DFT results

wurtzite cadmium(II) selenide [No. 186] by PET-OMAD-S+D3(BJ) (machine-learned potential) => cell volume per atom 27.3 Å3/atom [experimental value: volume 28.05 Å³/atom (diffraction)]
ScCu4P2 [No. 166] by r2SCAN meta-GGA => cell volume per atom 13.4 Å3/atom
Pd2Pt6Si [Immm] by PET-MAD-S 1.6 (machine-learned potential) => cell volume per atom 14.9 Å3/atom
YMn3Al3GaO12 [No. 148] by DFT (PBEsol) (remark: not the ground state) => cell volume per atom 9.4 Å3/atom